Computed values

In the lab, ZnMoO4 (P2/c) shows an optical gap of 3.17 eV (at an unstated temperature, by optical absorption, on a powder of microcrystals). When ZnMoO4 in P2/c is calculated with G0W0 with the Bethe-Salpeter equation (from r²SCAN), the theoretical optical gap by G0W0 and the Bethe-Salpeter equation is 3.46 eV, the energy of the lowest direct exciton by G0W0 and the Bethe-Salpeter equation is 3.49 eV and the theoretical binding energy of the exciton that the optical gap counts is 0.42 eV.
When Ag2HgGeTeS3 in Cm is calculated with r²SCAN+rVV10, the theoretical least direct gap is 0.32 eV.